DFT results

We ran GFN1-xTB (tight binding) on spinel ZnGa2O4 in Fd-3m, #227 (+1.5% uniaxial strain along [110]) and found that its energy relative to the unstrained cell is 0.794 meV/atom and its uniaxial stress, positive in tension is 1.433 GPa.

We ran r²SCAN on PbSn2SSe2 in P-3m1, #164 and found that its formation energy is -0.5 eV/atom.

We ran GGA-PBEsol on InGa4SbP4 in Cm, #8 and found that its formation energy is -0.3 eV/atom.

We ran AM05 on NaLiZnS2 in P3m1 and found that its volume is 18 Å³/atom.

When NbRhIr2 intermetallic in P4/mmm, #123 (on the lattice of NbRhCo2) is calculated with GGA-PBEsol, the density of states within about 0.2 eV of the Fermi level is 0.338 states/eV per atom, the mean Fermi velocity is 7.426 10⁵ m/s, the Drude plasma energy (mean over directions) is 6.654 eV, the Drude plasma energy (in the basal plane) is 6.767 eV, the Drude plasma energy (along c) is 6.420 eV and the resistivity times mean free path, ρλ (mean over directions) is 9.392 10⁻¹⁶ Ω m².

We ran HSE on Nb2CuAg3 intermetallic in P-6m2, #187 and found that its bulk modulus is 140 GPa.

We ran PET-OMAD-S (machine-learned potential) on aluminum phosphide (AlP) in P4_2/mnm, #136 (-3% uniaxial strain along [001]) and found that its energy relative to the unstrained cell is 6.959 meV/atom and its uniaxial stress, positive in tension is -3.383 GPa.

We ran sX-LDA on zirconium titanium platinum silicide (ZrTiPt2Si2) in P-4m2, #115 (-1.5% biaxial strain in the (001) plane) and found that its calculated smallest direct gap is 1.153 eV, its energy relative to the unstrained cell is 5.995 meV/atom and its mean in-plane stress, positive in tension is -3.484 GPa.

We ran PET-OMAD-S (machine-learned potential) on Nb5MoSn2 intermetallic in P-4m2, #115 and found that its elastic constant C44 is 51.24 GPa, its Poisson's ratio (Hill average) is 0.333, its longitudinal speed of sound in a polycrystal is 5.149 km/s, its transverse speed of sound in a polycrystal is 2.576 km/s and its elastic Debye temperature is 329.4 K.

When Sr2Ca2Zn2P2BiSb in Cm, #8 is calculated with r²SCAN, the volume is 27 Å³/atom.

When Ti5W intermetallic in P-1, #2 is calculated with SevenNet-l3i5 (machine-learned potential), the lowest optical phonon at the zone centre (negative if imaginary) is 66.83 cm⁻¹.

We ran r²SCAN on ordered InP0.75As0.25 in P3m1, #156 (+0.8% uniaxial strain along [0001]) (remark: without LO-TO splitting) and found that its highest zone-center phonon is 328 cm-1.

We ran DSH on Li2O in Fm-3m (+4.5% uniaxial strain along [001]) and found that its calculated band gap is 8.8 eV. In the lab, unstrained Li2O (Fm-3m) shows a band gap of 8.0 eV (single crystal).

When Tl2HfCl2Br4 in C2/m is calculated with PET-OMAD-S (machine-learned potential), the formation energy is -1.4 eV/atom.

We ran SevenNet-l3i5 (machine-learned potential) on Sc2Co3Pt in R-3m and found that its bulk modulus is 152 GPa.

We ran GGA-PBEsol on LaY3Pd4O10 in Pm and found that its mean electronic relative permittivity is 7.476 and its long-wavelength refractive index (mean over directions) is 2.734.

We ran r²SCAN on alpha-SnS in Pnma and found that its bulk modulus is 25 GPa. In the lab, SnS (Pnma) shows a bulk modulus of 36.6 GPa (synchrotron powder XRD under pressure).

We ran GGA-PBEsol on HfNbPd4 intermetallic in Pmmm, #47 and found that its longitudinal speed of sound in a polycrystal is 4.811 km/s, its transverse speed of sound in a polycrystal is 2.240 km/s and its elastic Debye temperature is 297.9 K.

When MgSc2In intermetallic in P4/mmm, #123 is calculated with r²SCAN, the formation energy is -0.4 eV/atom.

When stannite Ag2ZnSiS4 is calculated with PET-OMat-S (machine-learned potential), the volume is 21 Å³/atom.

When 2H-WS2 in P6_3/mmc, #194 (+1% uniaxial strain along [1-100]) is calculated with PBEsol on HSE06 bands with spin–orbit coupling, the electron mobility at 300 K (mean over directions) is 118.8 cm²/(V s), the electron mobility at 300 K (along the stress) is 135.7 cm²/(V s), the electron mobility at 300 K (across the stress, on average) is 110.3 cm²/(V s), the hole mobility at 300 K (mean over directions) is 996.3 cm²/(V s), the hole mobility at 300 K (along the stress) is 1252 cm²/(V s) and the hole mobility at 300 K (across the stress, on average) is 868.5 cm²/(V s).

We ran LDA on calcium magnesium cadmium antimonide (Ca2MgCd3Sb4) in Cm, #8 and found that its formation energy is -0.5 eV/atom.

We ran GGA-PBEsol on moganite (SiO2) (-1.5% biaxial strain in the (100) plane) and found that its static dielectric constant is 5. In experiments on unstrained SiO2 (amorphous), the static permittivity is 3.9 (298 K).

We ran r2SCAN+rVV10 on LaZrNi4Ga2 intermetallic in P-6m2, #187 and found that its volume is 16 Å³/atom.